PBE0 run on MgTlAlTe₄ (space group I4̄) finished: calculated minimum direct band gap = 2.117 eV
DD-r2SCANH run on InAl5As5Sb (space group Cm) finished: calculated minimum direct band gap = 1.861 eV
r2SCAN0 run on anticotunnite Li₂O, -1.5% uniaxial strain parallel to [001] finished: calculated minimum direct band gap = 9.076 eV
GLLB-SC run on CuBS₂ (space group I4̄2d) finished: calculated minimum direct band gap = 3.099 eV; vs experiment: band gap = 3.61 eV (powder, UV-Vis diffuse reflectance)
mBJ run on Ba₂SnO₂S₂ (space group P2₁/m) finished: calculated minimum direct band gap = 3.417 eV
HLE17 run on MgMn₂O₈ (space group P3̄m1) finished: calculated minimum direct band gap = 1.635 eV
DD-RSH-CAM run on Ca₆SO₂I₆ (space group P3̄1m) finished: calculated minimum direct band gap = 4.398 eV
HSE12s run on wurtzite InSb, +2.4% uniaxial strain parallel to [0001] finished: calculated minimum direct band gap = 0.240 eV; vs experiment: unstrained InSb (zinc blende, F-43m): band gap = 0.24 eV
HSE run on Pb3Cd2S3Te2 (space group R3m), +1.5% uniaxial strain along [1-100] finished: calculated minimum direct band gap = 1.386 eV, strain-induced change in total energy = 0.567 meV/atom, uniaxial stress (tension positive) = 0.503 GPa
HSE06+D3(BJ) run on C2Cl16Si6 (space group P-1), at 1.5 GPa finished: calculated minimum direct band gap = 5.845 eV
r2SCAN+D3(BJ) run on C5H5FIN (space group P21/m) finished: calculated minimum direct band gap = 2.330 eV
GW (G0W0@PBEsol) run on Na₂BrI (space group R3̄m) finished: calculated minimum direct band gap = 5.484 eV
LDA run on rhombohedral S (space group R3̄) finished: calculated minimum direct band gap = 1.821 eV
r2SCAN+rVV10 run on Ge₄SSe₃ (space group Pm), -2% uniaxial strain parallel to [010] finished: calculated minimum direct band gap = 1.011 eV
LDA run on C13H9NSe (space group P212121) finished: calculated minimum direct band gap = 2.328 eV
DD-RSH-CAM run on GaVO₄ (space group Cmcm), +1.5% uniaxial strain parallel to [100] finished: calculated minimum direct band gap = 6.493 eV
HSE run on NaLiZnO₂ (space group P3m1), -2.4% uniaxial strain parallel to [0001] finished: calculated minimum direct band gap = 3.425 eV, orientationally averaged effective hole mass (harmonic average) = 1.138 m0, strain-induced change in total energy = 2.399 meV/atom, uniaxial stress (tension positive) = -2.701 GPa
HSE run on Mg2PN3 (space group Cmc21), +1.5% uniaxial strain along [001] finished: calculated minimum direct band gap = 5.852 eV, median energy of optical transitions = 10.95 eV, strain-induced change in total energy = 1.113 meV/atom, uniaxial stress (tension positive) = 2.335 GPa
M05-2X run on Cs₃Na₆SbAs₂O₁₂ (space group I222) finished: calculated minimum direct band gap = 7.790 eV
PBEsol0 run on LaHfSbO6 (space group P312), +1% biaxial strain in the (11-20) plane finished: calculated minimum direct band gap = 5.843 eV, median energy of optical transitions = 11.38 eV
HSE run on Mg₂Hg₂ZnTe₅ (space group I4̄m2), (001)-plane biaxial strain: +2%, cell clamped out of plane finished: calculated minimum direct band gap = 1.178 eV
GW (G0W0@r2SCAN) run on Be₂Zn₅S₇ (space group R3m) finished: calculated minimum direct band gap = 3.959 eV
HSE run on ZnAl₂O₄ spinel finished: calculated minimum direct band gap = 5.951 eV, orientationally averaged effective hole mass (harmonic average) = 0.927 m0
HSE run on PbSnS2 (space group Amm2), -0.5% biaxial strain in the (001) plane finished: calculated minimum direct band gap = 1.302 eV
B3PW91 run on Cu₂CdGeSe₄ (space group I4̄), using the Cu₂ZnGeSe₄ cell parameters finished: calculated minimum direct band gap = 1.436 eV; vs experiment: unstrained Cu2CdGeSe4 (α, stannite type, I-42m): band gap = 1.29 eV
DD-RSH-CAM run on C₁₄H₁₀Br₂ (space group P2₁/c), 0.5 GPa finished: calculated minimum direct band gap = 6.116 eV
r2SCAN+D4 run on C₁₁H₂₀N₂O₃ (space group P1), 4 GPa finished: calculated minimum direct band gap = 5.230 eV
HSE run on CoSCl (space group C2/m) finished: calculated minimum direct band gap = 2.543 eV
HSE run on Al₅Sb₃Te₃ (space group Pmm2) finished: calculated minimum direct band gap = 1.603 eV
r2SCAN-L run on B₂PAs (space group R3m), +2.4% biaxial strain parallel to (101̄0) finished: calculated minimum direct band gap = 2.528 eV
HSE run on Zn₃GeO₄ (space group P1) finished: calculated minimum direct band gap = 3.251 eV, median energy of optical transitions = 7.836 eV
HSE run on LiNbFeSn (space group F4̄3m), -0.5% biaxial strain parallel to (001) finished: calculated minimum direct band gap = 1.791 eV, strain-induced change in total energy = 0.784 meV/atom, mean in-plane stress σ_∥ (positive = tensile) = -1.563 GPa